First-principles data

stishovite (silicon dioxide) / r2SCAN+D3(BJ) (remark: doubtful: it includes the strain energy of another functional's geometry) / E − E(P3221) 91.51 meV atom⁻¹
YZn3C2 [P6/mmm] / PET-OMat-S (machine-learned potential) / volume per atom 13.2 Å3/atom
MoSSe [P-6m2], P-6m2 order with 30% unlike pairs / LAK / computed energy band gap 0.72 eV; vs measured: MoSSe (Janus 1H monolayer, P3m1): optical gap 1.75 eV (monolayer, 77 K, photoluminescence)
monoclinic InAuP₂O₆ [#5] / PBE0@PBE / computed energy band gap 2.42 eV
monoclinic CoNiZn₂O₄ [#12] / PBE+U / volume per atom 9.9 Å3/atom
trigonal LuF₃ (lutetium trifluoride) [#164], -3.6% [0001] uniaxial strain, lateral dimensions fixed / PBE+D3 / strain energy per atom 20.06 meV atom⁻¹ / uniaxial stress (tension positive) -13.41 GPa
wurtzite zinc(II) sulfide [#186] / GW (G0W0@PBEsol) / computed energy band gap 3.40 eV; vs measured: band gap 3.91 eV (2H, 2 K, gap at Gamma)
rhombohedral BeGeS₃ [#160], -0.8% equibiaxial strain in (0001) / DFT-LDA / computed direct gap E_g,dir 0.935 eV
cubic Lu₄NiGa₁₂ [#229] / DFT (PBE) / largest single-site spin moment (m_max) 0.000 μ_B
Si2O3H2 [R-3], -1.2% uniaxial strain along [0001] / HSE06@PBE / computed direct gap E_g,dir 8.242 eV
monoclinic MoCrSi₂ [#4] / DFT (PBEsol) / average DOS within approximately ±0.2 eV of the Fermi level 0.891 states/eV per atom
Rb2FeZn4Sb4 [Cmcm] / DFT (PBE) / E_f -0.12 eV atom⁻¹
rhombohedral LaFeO3 [R-3c], no spin / DFT (PBE) / volume per atom 11.4 Å3/atom; vs measured: LaFeO3 (Pnma): volume 12.11 Å³/atom (diffraction)
monoclinic Ti₄S₄SeTe₃ [#6] / PET-MAD-S 1.6 (machine-learned potential) (remark: doubtful: it includes the strain energy of another functional's geometry) / E_f -1.13 eV atom⁻¹
orthorhombic Sn₂HfTiO₆ [#38], under uniaxial strain of -1.2% in the [001] direction / DFT (PBEsol) / reciprocal of the direction-averaged inverse hole effective mass 0.470 mₑ / strain energy per atom 0.848 meV atom⁻¹ / uniaxial stress (tension positive) -1.474 GPa
rhombohedral ScInO₃ [#155] / DFT (PBE) / computed direct gap E_g,dir 3.216 eV
tetragonal ScInN₂ [#123] / revPBE (remark: doubtful: it includes the strain energy of another functional's geometry) / energy relative to the ordered Amm2 structure 16.94 meV atom⁻¹
trigonal K₃S₂O [#143], +1.6% biaxial strain parallel to (0001), zero out-of-plane strain / DFT (PBE) / CBM effective mass 0.48 mₑ
α2-Ti₃Ga / revPBE (remark: doubtful) / average DOS within approximately ±0.2 eV of the Fermi level 0.741 states/eV per atom
trigonal Ag₂PbSnO₄ [#164], under 4 GPa pressure / DFT-LDA / average DOS within approximately ±0.2 eV of the Fermi level 0.318 states/eV per atom
cubic AlN (aluminum nitride) [#225], keeping the TiN lattice / DFT (PBEsol) / arithmetic mean of the Voigt and Reuss shear moduli 147.5 GPa / polycrystalline Young's modulus (Hill) 339.0 GPa / elastic modulus C11 241.6 GPa / elastic modulus C12 120.7 GPa / elastic modulus C44 264.0 GPa; vs measured: unstrained AlN (P63mc): shear modulus 137 GPa (ceramic, 298 K, hot-pressed); unstrained AlN (hexagonal, P63mc): Young's modulus 330 GPa
Zr2CN [R-3m] / DFT (PBEsol) / volume per atom 12.3 Å3/atom
tetragonal Zr₂GeSiO₈ [#82], -2% equibiaxial strain in (001) / DFT (PBE) / strain energy per atom 11.93 meV atom⁻¹ / mean biaxial stress (tension positive) -9.337 GPa
monoclinic Sc₅Al₃N₈ [#10] / DFT (PBE) / computed energy band gap 0.49 eV